TaSe2 (R-3m), on the lattice of TaS2 by DFT (LDA) -> electronic density of states near the Fermi level (within about 0.2 eV) 0.494 states/eV per atom, average electron speed at the Fermi level 5.945 10⁵ m/s
Y$_{2}$Sc$_{3}$N$_{5}$ (C2/m), uniaxial [100] strain of -1.5% by DFT-PBEsol -> lattice parameter a 10.69 Å, unit cell dimension b 3.289 Å, lattice constant c 8.034 Å, D$_{calc}$ 5.154 g cm⁻³, mean nearest-neighbour (NN) spacing 2.240 Å, shortest Y nearest-neighbour distance 2.316 Å
ordered LiCl$_{0.5}$I$_{0.5}$ (R$\bar{3}$m), (10$\bar{1}$0)-plane biaxial strain: -3.6% by HSE06@PBE -> calculated E$_{gap}$ 4.1 eV
aluminum antimonide (R$\bar{3}$m), at a pressure of 2 GPa by DFT-r2SCAN -> lowest zone-centre optic mode frequency (negative when imaginary) 62.49 cm-1
ZrVS4 (P-3m1) by DFT-PBE (remark: doubtful: it includes the strain energy of another functional's geometry) -> ΔH$_{f}$ -1.2 eV per atom
V$_{2}$WC$_{3}$ (I4/mmm) by MACE-MPA-0 (machine-learned potential) -> ΔH$_{f}$ -0.3 eV per atom
ordered Hf$_{0.5}$Zr$_{0.5}$O$_{2}$ (Pc), at a pressure of 12 GPa by GLLB-SC -> calculated E$_{gap}$ 7.4 eV
TaMo5N6 (C2/m) by DFT-r2SCAN (remark: doubtful: it includes the strain energy of another functional's geometry) -> ΔH$_{f}$ -0.6 eV per atom
CaPbTi$_{2}$O$_{6}$ (P4/mmm) by DFT-r2SCAN -> calculated E$_{gap}$ 2.3 eV
IrRhCo$_{8}$ (P3m1), (0001)-plane biaxial strain: +0.75% by DFT-PBE -> relative change in the (0001) interplanar spacing -0.438 %
ordered Ge$_{0.25}$Si$_{0.75}$O$_{2}$ (C2/m), under biaxial strain of +1% in the (100) plane, other dimensions fixed by DFT (LDA) -> calculated smallest direct gap 3.178 eV
lithium peroxide (P4$_{2}$/mmc) by DFT-PBE -> electronic density of states near the Fermi level (within about 0.2 eV) 0.383 states/eV per atom, average electron speed at the Fermi level 4.333 10⁵ m/s
zinc-blende HfC (F-43m) by DFT-PBEsol -> lattice parameter a 5.015 Å, D$_{calc}$ 10.03 g cm⁻³, mean nearest-neighbour (NN) spacing 2.172 Å, shortest C nearest-neighbour distance 2.172 Å, longest C bond length in the first coordination shell 2.172 Å; vs lab value: HfC (Fm-3m): density 12.6 g/cm³ (theoretical density)
InGaO3 (Cm), -1.5% biaxial strain in the (100) plane by PET-OMAD-S (machine-learned potential) -> E$_{strain}$ 3.287 meV per atom, average in-plane normal stress (+ tensile, − compressive) -2.733 GPa
tantalum disulfide, two-dimensional (2D) nanosheet, isotropic in-plane strain of +1% by SevenNet-0 (machine-learned potential) (remark: without LO-TO splitting) -> highest optical phonon frequency at Γ 343 cm-1
V2O5 (I4/mmm), at 12 GPa by DFT-PBEsol -> electronic density of states near the Fermi level (within about 0.2 eV) 0.272 states/eV per atom
Y$_{3}$TiO$_{6}$ (P$\bar{6}$2m), under biaxial strain of +2.25% in the (0001) plane, other dimensions fixed by DFT (LDA) -> net spin moment 0.1 μB/atom
ordered Si$_{0.5}$Ge$_{0.5}$ (R$\bar{3}$m), (11$\bar{2}$0)-plane biaxial strain: -1.5% by DFT-PBEsol -> E$_{strain}$ 5.767 meV per atom, average in-plane normal stress (+ tensile, − compressive) -2.856 GPa
K2TaNbO6 (R3m) by MACE-MPA-0 (machine-learned potential) -> mean atomic volume 13 Å³ per atom
HfCoNiSi$_{2}$ (I$\bar{4}$m2) by PET-OMat-S (machine-learned potential) -> ΔH$_{f}$ -0.7 eV per atom
GaSbSe$_{3}$, two-dimensional (2D) nanosheet by DFT-PBEsol -> mean nearest-neighbour (NN) spacing 2.665 Å, separation of the outermost nuclei along the surface normal 6.402 Å, lattice parameter a 3.849 Å, ⟨d$_{NN}$⟩ (Ga site, 6-fold coordination) 2.657 Å
W2CoAsP2 (C2/m) by DFT-PBE -> lattice parameter a 12.71 Å, unit cell dimension b 3.309 Å, lattice constant c 8.590 Å, conventional unit cell angle β 103.7 deg
tetragonal rutile vanadium dioxide, at a pressure of 5 GPa by DFT-PBEsol -> calculated E$_{gap}$ 0.0 eV; vs lab value: VO2 (P21/c) at ambient pressure: optical gap 0.6 eV (threshold of d-d transitions, optical absorption)
LaBiFe$_{2}$O$_{6}$ (R3), opposite spins on successive (0001) layers by DFT (LDA) -> net spin moment 0.0 μB/atom
YBaPI2 (P-6m2), at 6 GPa by rVV10 (remark: doubtful: the gap is so narrow that the bands may be inverted) -> electron effective mass 1.26 m0
L12 ScGa$_{3}$ by DFT-PBEsol -> mean atomic volume 17 Å³ per atom; vs lab value: volume 17.17 Å³/atom (diffraction)
SrH2 (Fm-3m) by DFT-PBEsol (remark: without LO-TO splitting) -> highest optical phonon frequency at Γ 859 cm-1
ordered Hf$_{0.25}$Ti$_{0.75}$Si$_{2}$ (Amm2) by optB86b-vdW (remark: doubtful: it includes the strain energy of another functional's geometry) -> ΔH$_{f}$ -0.6 eV per atom
ordered GeS$_{1.5}$Se$_{0.5}$ (P3m1) by SevenNet-l3i5+D3(BJ) (machine-learned potential) -> ΔH$_{f}$ -0.3 eV per atom
ThCr2Si2-type BaPd$_{2}$As$_{2}$ (I4/mmm) by DFT-PBE -> mean atomic volume 22 Å³ per atom
ordered Sn$_{0.25}$Si$_{0.25}$Ge$_{0.5}$ (Cm) by HSEsol -> calculated smallest direct gap 0.693 eV
Al8P3As5 (Pm), -2.4% uniaxial strain along [001] by DFT-PBEsol -> hole effective mass m$_{h}$* harmonically averaged over directions 0.282 m0, E$_{strain}$ 5.161 meV per atom, tension-positive uniaxial stress -3.086 GPa